formula  space group  functional  volume [Å³ per atom]  experiment
Dy5Tl3  P63/mcm  GGA-PBE  29.3  -
Ru₂O₅  C2/c, no. 15  r²SCAN  10.6  -
K₂Pd₃S₄  Fddd, no. 70  r²SCAN+rVV10  22.7  -
Li₄VO₄F  Cc, no. 9  GGA-PBE  10.8  -
CsRbO  C2/m, no. 12  vdW-DF-cx  30.9  -
K₃LiSiO₄  C2, no. 5  r²SCAN  15.9  K3LiSiO4 (P21/c): volume 15.41 Å³/atom (diffraction)
K₃Mn₂Si₂O₈  P2, no. 3  GGA-PBE  16.0  -
Hf₆OsGa₂  P6̄2m, no. 189  r²SCAN  19.7  -